compound & space group & system & method & mean atomic volume [Å³ per atom] & experiment \\
\hline
InGaAs₂ & P3m1, trigonal & 1 + 1 superlattice & r²SCAN0 & 25.1 & - \\
Mg2Cd4S4TeSe & Cm & - & PBEsol & 26.1 & - \\
RuTe2 & Pa-3 & - & PET-OMat-S (machine-learned potential) & 22.4 & volume 21.75 Å³/atom (diffraction) \\
RbKO2 & Aem2 & 1 + 1 superlattice & r²SCAN & 20.5 & - \\
Sc₂AlGaN₄ & Pm, monoclinic & 3 + 3 superlattice & PBEsol & 12.3 & - \\
CuPt-ordered AlGaAs₂ & R3m, rhombohedral & - & HSE06 & 22.9 & - \\
AgAuZnGeTe₄ & I4̄, tetragonal & 1 + 1 superlattice & PET-OMat-S (machine-learned potential) & 31.2 & - \\
TaNiP & Pnma, orthorhombic & - & r²SCAN & 12.8 & - \\
Sc₄Ag₂MgCu & C2/m, monoclinic & 2 + 2 superlattice & PBEsol & 19.3 & - \\
Rb₂ZrI₃Br₃ & R3̄m, rhombohedral & 2 + 2 superlattice & r²SCAN & 40.3 & - \\
Li₂TaNbO₄ & P6̄m2, hexagonal & 1 + 1 superlattice & MACE-MPA-0 (machine-learned potential) & 10.0 & - \\
TaNbCo₃Ru & P2/c, monoclinic & 2 + 2 superlattice & PBEsol & 12.9 & - \\